Computed values

compound  symmetry  system  functional  remark  result  experiment
HfNbIr$_{4}$Zn$_{2}$  P4/mmm  -  HISS  -  calculated energy band gap 0.00 eV  -
KAgF$_{2}$  P6$_{3}$/mmc  +1.5% equibiaxial strain in (11-20)  r2SCAN+D3(BJ)  -  energy difference ΔE with respect to the unstrained lattice 1.270 meV atom⁻¹; average in-plane stress (σ$_{xx}$ + σ$_{yy}$)/2 (tensile > 0) 0.859 GPa  -
In$_{3}$Al$_{3}$AsN$_{4}$Sb  Cm  -  HSE06  doubtful: it includes the strain energy of another functional's geometry  excess enthalpy over a mechanical mixture of Cm In$_{3}$Al$_{3}$As$_{5}$Sb and Cm In$_{3}$Al$_{3}$N$_{5}$Sb 95.83 meV atom⁻¹  -
Cu2ZnSiS4  Pc  +1% uniaxial strain along [100]  DD-RSH-CAM  -  calculated energy band gap 3.65 eV  unstrained Cu2ZnSiS4 (phase not stated): optical gap 3.25 eV (300 K, unpolarized light, optical absorption)
WTaRuNi  Pmmm  keeping the WMoRuNi lattice  WC  -  D(E) averaged from about 0.2 eV below to about 0.2 eV above E$_{F}$ 0.689 states/eV per atom; mean Fermi speed 5.164 10⁵ m/s; largest on-site spin moment 0.000 μB  -
YLu$_{3}$B$_{4}$  Cm  -  PBEsol  -  bulk modulus B$_{0}$ 77 GPa  -
Ga9NAs8  P31m  +0.8% biaxial strain in the (10-10) plane  r2SCAN+rVV10  -  energy difference ΔE with respect to the unstrained lattice 1.316 meV atom⁻¹; average in-plane stress (σ$_{xx}$ + σ$_{yy}$)/2 (tensile > 0) 1.308 GPa  -
Mg$_{3}$VO$_{4}$  P2/c  -3.6% biaxial (100) strain at constant perpendicular cell length  r²SCAN  doubtful: two programs disagree under PBEsol  energy difference ΔE with respect to the unstrained lattice 34.85 meV atom⁻¹  -
CuCdAlS$_{3}$  Cm  -1% equibiaxial strain in (001)  r²SCAN  -  energy difference ΔE with respect to the unstrained lattice 1.256 meV atom⁻¹; average in-plane stress (σ$_{xx}$ + σ$_{yy}$)/2 (tensile > 0) -0.993 GPa  -
YHfIr$_{2}$Al  I-4m2  -  MACE-MPA-0 (machine-learned potential)  -  shear modulus (VRH average) 28.92 GPa; aggregate Young's modulus Y (VRH) 80.87 GPa; elastic tensor component C$_{11}$ 149.8 GPa; elastic tensor component C$_{12}$ 113.8 GPa; elastic tensor component C$_{13}$ 117.8 GPa; elastic tensor component C$_{33}$ 217.1 GPa  -
CuInCl4  I-4  -  PBEsol  doubtful  ε$_{s}$ 5.9  -
CsMgBeF$_{5}$  P1  -  HSE06  -  lowest zone-centre optic mode frequency (negative when imaginary) 31.69 cm^-1  -
SnTe2  P-3m1  -  BEEF-vdW  without LO-TO splitting  top zone-centre optical mode 132 cm^-1  -
monoclinic ZrO$_{2}$  P2$_{1}$/c  pressure: 15 GPa  WC  -  calculated lowest direct band-gap energy E$_{dir}$ 4.207 eV  ZrO2 (monoclinic, P21/c) at ambient pressure: smallest direct gap 5.3 eV (electron energy loss spectroscopy)
RbCs$_{2}$NbO$_{4}$  I-42m  -  LDA  doubtful: it includes the strain energy of another functional's geometry  heat of formation -2.34 eV atom⁻¹  -
Au$_{3}$O  P-31m  -  HSE06  -  D(E) averaged from about 0.2 eV below to about 0.2 eV above E$_{F}$ 0.164 states/eV per atom  -